{"compound": "quartz (silicon dioxide)", "space_group": "#152", "method": "PBE", "computed minimum direct energy gap [eV]": 6.188, "experimental value": "SiO2 (P42/mnm): optical gap = 8.75 eV (single crystal, 290 K, optical absorption threshold)"}
{"compound": "rock-salt lithium fluoride", "system": "neutral fluorine vacancy, cell size N_atoms = 32", "method": "LDA", "cell spin magnetic moment [μB]": 1, "maximum site-projected spin moment [μB]": 0.029}